Computed values

Crystal; Space group; System; Method; Result; experiment
Si2GeSn; P3m1, #156; +0.75% uniaxial strain along [11-20]; GFN1-xTB (tight binding); volume 25.2 Å³/atom; -
lead(II) zirconate; P4mm, #99; +1.5% biaxial strain in the (001) plane, other dimensions held; DFT (PBEsol); lowest zone-centre optic mode frequency (negative when imaginary) -61.33 cm-1; -
yttrium orthotantalate; P-4m2, #115; -; PW91; heat of formation -3.15 eV per atom; YTaO4 (M' monoclinic, P2/c): formation enthalpy = -3.571 eV/atom (powder, 298 K, oxide melt solution calorimetry with literature oxide enthalpies)
BiF3; Fm-3m; -; DFT (PBE); volume 12.1 Å³/atom; volume = 12.10 Å³/atom (295 K, diffraction)